DFT-r2SCAN predicts that C15 GdRh$_{2}$ has a formation energy from the elements of -0.74 eV per atom. When it is measured, the formation enthalpy is -196.2 kJ/mol (powder, direct synthesis calorimetry).

DFT-r2SCAN predicts that CuGePSe in R3m has a D$_{calc}$ of 5.01 g/cm^3, a formation energy with respect to competing phases of 23 meV atom⁻¹ and an electronic density of states at the Fermi level N(E$_{F}$) of 0.12 per eV per atom.

phonons alone in r2SCAN, at 300 K gives Hf$_{2}$Nb$_{2}$C$_{3}$ in C2/m an electron MFP at 300 K from r²SCAN of 9.2 nm.

DFT-r2SCAN predicts that half-Heusler TiPtGe in F-43m has an average volume per atom of 17.5 Å³ per atom.

DFT-r2SCAN gives the TaGe(110) surface in P2$_{1}$3 an E$_{surf}$ of 1.84 J/m².

DFT-r2SCAN predicts that K$_{2}$ThS$_{3}$ in C2/m (temperature: 600, carriers: electrons, doping: 19) has an AMSET electron mobility along the second-best axis at 600 K of 2 cm²/Vs, a relative contribution of polar optical phonons to electron scattering in the pure crystal at 600 K of 98 %, a polar optical phonon scattering rate of electrons in the pure crystal at 600 K of 567.7 per ps, an AMSET-calculated mobility at 600 K for an electron concentration of 10¹⁹ cm⁻³ of 2 cm²/Vs, a σ (AMSET, n$_{e}$ = 10¹⁹ cm⁻³, T = 600 K) of 4 S/cm and an n-type PF_max at 600 K (AMSET, best axis) of 3.5 μW/(cm K²).

DFT-r2SCAN predicts that Ga3SiCN3 in P3m1 has a net magnetization of 0.00 μB per atom.

phonons alone in r2SCAN, at 300 K gives V$_{2}$SiC in P6$_{3}$/mmc a r2SCAN electron mean free path at 300 K, including any spin-orbit correction of 8.4 nm and a phonon-limited electrical resistivity at 300 K of 22.24 micro-ohm cm.

DFT-r2SCAN predicts that La$_{8}$Ge$_{5}$S in I-4 has an electrical resistivity of a square nanowire 8 nm wide at 300 K (r2SCAN, with any SOC correction) of 348.1 micro-ohm cm, a Drude transport lifetime τ$_{tr}$ at T = 300 K of 4.56 fs, an electrical resistivity due to phonon scattering at 77 K in the Ziman approximation, using r2SCAN with any correction for spin-orbit interaction of 72.64 micro-ohm cm, a ħω_p (r²SCAN) of 1.75 eV, a temperature coefficient of the phonon-limited resistivity at 300 K (r2SCAN, with any spin-orbit correction) of 0.344 % per K and a resistivity anisotropy ρ$_{max}$/ρ$_{min}$ (r2SCAN, with any spin-orbit correction) of 1.37.

DFT-r2SCAN gives cubic strontium molybdenum trioxide in Pm-3m a width of the transparency window above the lowest plasmon of 1.42 eV, a metric chroma (C*) of 54, a CIE L* of 81, an a* (+ red, − green) of -10, a b* component in CIE L*a*b* color space of 53 and a lowest plasma energy ħω_p over all polarisations of 2.03 eV.

DFT-r2SCAN predicts that Cu$_{3}$NbTe$_{2}$Se$_{2}$ in Cmm2 has an average volume per atom of 24.6 Å³ per atom.

DFT-r2SCAN gives the (001) surface of ScHf in Pmma an E$_{surf}$ of 1.42 J/m².

DFT-r2SCAN gives Zr4CuO2 in Cmcm a calculated band gap of 0.00 eV.

DFT-r2SCAN gives CuZr$_{4}$S$_{8}$ in F-43m a D$_{calc}$ of 4.02 g/cm^3, a formation energy with respect to competing phases of -4 meV atom⁻¹, a cohesive energy per atom of 5.53 eV per atom and an electronic density of states at the Fermi level N(E$_{F}$) of 0.28 per eV per atom.

r2SCAN+rVV10 predicts that Rb$_{2}$CdO$_{2}$ in Pbcn has a formation energy from the elements of -1.29 eV per atom.

vdW-DF-cx gives Ta6C3N in R3 a net magnetization of 0.00 μB per atom.